lanthanum vanadate [Pban, #50] | WC | computed band-gap energy: 2.45 eV [expt.: LaVO4 (monoclinic monazite, P21/c): band gap 3.5 eV (powder)]
PdAl [P2_13, #198], +2% biaxial strain in the (001) plane | r²SCAN | N(E) within ~0.2 eV of E_F: 0.255 states/eV per atom | ΔE vs. the undeformed cell: 9.550 meV/atom | average of the two in-plane principal stresses (tension taken as positive): 5.175 GPa
RbHgScF6 [P312, #149], +2.4% uniaxial strain along [11-20] | PBEsol | computed band-gap energy: 3.37 eV
Sn3SiO8 [Immm] | r²SCAN | lowest optical phonon frequency at Γ (imaginary shown as negative): 107.1 cm-1 | lattice thermal conductivity (κ_xx + κ_yy + κ_zz)/3 at 300 K: 18.03 W/m-K | directionally averaged lattice thermal conductivity at 300 K without isotope scattering: 18.55 W/m-K
sphalerite-type cadmium selenide, +3% uniaxial strain along [111], other dimensions held | HSE06 | computed min. direct gap: 1.380 eV [expt.: unstrained CdSe (zinc blende, F-43m): band gap 1.71 eV]
MnCoAl4 [P4/mmm, #123] | HSE06 | computed band-gap energy: 0.00 eV
lithium metatitanate [Imm2, #44] | PBEsol (remark: without LO-TO splitting) | highest optical phonon frequency at Γ: 623 cm-1
chalcopyrite magnesium germanium arsenide, at 1.5 GPa | r²SCAN (remark: without LO-TO splitting) | highest optical phonon frequency at Γ: 304 cm-1
SrAl2S2Se2 [Cccm, #66] | HSE06 | maximum zone-centre vibrational frequency of the computational cell: 487.5 cm-1
Ca5B3O9F [Cm], +1.5% uniaxial strain along [010], other dimensions held | PBEsol | total (electronic + ionic) dielectric constant: 11.8
Pt3Au6ZnHg2 [Cmm2], -2% biaxial strain in the (100) plane | GAM | N(E) within ~0.4 eV of E_F: 0.321 states/eV per atom | average of the two in-plane principal stresses (tension taken as positive): -2.048 GPa
ordered Mg0.4Cd0.6S [Imm2, #44], +2% biaxial strain in the (100) plane, other dimensions held | r²SCAN | ΔE vs. the undeformed cell: 7.956 meV/atom | average of the two in-plane principal stresses (tension taken as positive): 2.523 GPa
RbLiZnS2 [C2/c, #15], +4.5% biaxial strain in the (100) plane | r²SCAN (remark: without LO-TO splitting) | highest optical phonon frequency at Γ: 358 cm-1
Ta2Co [I4/mcm, #140], +1% biaxial strain in the (110) plane | PBEsol | ΔE vs. the undeformed cell: 3.023 meV/atom | average of the two in-plane principal stresses (tension taken as positive): 3.054 GPa
zinc-blende BeS [F-43m], -1% biaxial strain in the (110) plane | DSH | computed min. direct gap: 7.346 eV
KCO3 [R-3c] | SevenNet-0 (machine-learned potential) | Voigt–Reuss–Hill shear modulus: 6.28 GPa | modulus of elasticity (Hill average): 16.88 GPa | second-order elastic constant C11: 32.76 GPa | second-order elastic constant C12: 15.36 GPa | second-order elastic constant C13: 14.82 GPa | second-order elastic constant C33: 17.25 GPa
MgAlSiN3 [P2_1, #4] | evGW0@r2SCAN | computed min. direct gap: 6.542 eV
BeCu2BrCl3 [Cm, #8], -0.8% biaxial strain in the (010) plane | GFN1-xTB (tight binding) (remark: without LO-TO splitting) | highest optical phonon frequency at Γ: 562 cm-1
InGaAlBP4 [I-4, #82] | r²SCAN | maximum zone-centre vibrational frequency of the computational cell: 610.0 cm-1 | mixing energy relative to Ga2AlBP4 and In2AlBP4 in the I-42m structure: 5.977 meV/atom
CuIn2SnBi [P3m1, #156], on the lattice of AuIn2SnBi | MACE-MPA-0 (machine-learned potential) | lowest optical phonon frequency at Γ (imaginary shown as negative): 38.88 cm-1
barium peroxide [Immm, #71] | HSE06 | computed band-gap energy: 4.00 eV
MgHg2Zn2Se5 [I-4m2] | HSE03 | computed min. direct gap: 1.192 eV
MgCd3S2Se2 [Fmm2] | PBEsol (remark: doubtful) | average ε_∞: 6.192 | mean long-wavelength refractive index: 2.488
silver perrhenate [I-4, #82] | PBEsol | average volume per atom: 29.8 Å³ per atom [expt.: AgReO4 (I41/a): volume 14.18 Å³/atom (297 K, diffraction)]